| crystal | symmetry | functional | remark | volume per atom [A^3/atom] | measured |
|---|---|---|---|---|---|
| potassium sodium phosphide K₂NaP | P6₃mc, No. 186 | LDA | - | 29 | - |
| sodium chloride NaCl | - | MS2 | - | 21 | volume = 22.43 Å³/atom (diffraction) |
| tungsten molybdenum aluminum nitride WMoAl₂N₄ | P3m1, No. 156 | PET-MAD-S 1.6 (machine-learned potential) | - | 11 | - |
| Ti-Cu compound Ti₂Cu | Fmmm, No. 69 | r²SCAN | - | 15 | - |
| ScInSe3 | Cmc21 | r²SCAN+D3(BJ) | - | 26 | - |
| Ge₃Mg₂O₆Sn | Cm, No. 8 | r²SCAN | - | 15 | - |
| scandium tungsten nitride ScWN₃ | P2₁/m, No. 11 | GGA-PBEsol | - | 14 | - |
| Y2ScGaC2O2 | P2/m | r²SCAN | - | 15 | - |
| MgS₂Se₂Ta₂ | Pnnm, No. 58 | PET-MAD-S 1.6+D3(BJ) (machine-learned potential) | - | 19 | - |
| vanadium antimonide V₅Sb₄ | I4/m, No. 87 | r²SCAN | - | 19 | - |
| niobium vanadium selenide Nb₂VSe₄ | C2/m, No. 12 | r²SCAN | not the ground state | 20 | - |
| Ag-Au-Cu-Sn compound AgAu₇CuSn₂ | Cm, No. 8 | r²SCAN | - | 19 | - |
| potassium platinum fluoride KPtF₆ | R-3m, No. 166 | SevenNet-l3i5 (machine-learned potential) | - | 16 | - |
| Cu-Zn-Al compound Cu₅Zn₂Al | I4/mmm, No. 139 | GGA-PBEsol | - | 12 | - |
| AsN₂U₂ | P-3m1, No. 164 | r²SCAN | - | 17 | - |
| La-Zn-In compound La₂ZnIn | P4/mmm, No. 123 | r²SCAN | - | 29 | - |
| Ti2Ta2NbRu5 | P4/mmm | r²SCAN | - | 15 | - |
| GeMg₄O₈Sn | F-43m, No. 216 | rigid-ion Morse (force field) | - | 11 | - |
| Ni₅Se₂Si | I4/mmm, No. 139 | r²SCAN+rVV10 | - | 14 | - |
| Ti4W | P21/m | EAM (force field) | - | 17 | - |
| Mg-Y-Pd-Cu compound Mg₃Y₃PdCu₂ | P-62m, No. 189 | SevenNet-0 (machine-learned potential) | - | 22 | - |
| LaIrAl | P-62m | PET-OMat-S (machine-learned potential) | - | 21 | - |
| AgCd2AlSe4 | I-42m | PET-MAD-S 1.6 (machine-learned potential) | - | 27 | - |
| Ru-In-Pb compound RuInPb | Imma, No. 74 | GGA-PBEsol | - | 22 | - |